Measurements on PdFe (alloy, Fm-3m) find a saturation moment per atom of 1.685 μB (magnetic induction). GGA-PBEsol predicts that PdFe intermetallic [Pm-3m] (remark: not the ground state) has a magnetization M of 1.71 μB per atom.
GGA-PBEsol predicts that KCo2Se2 [I4/mmm] (at 1.5 GPa) has a magnetization M of 0.40 μB per atom.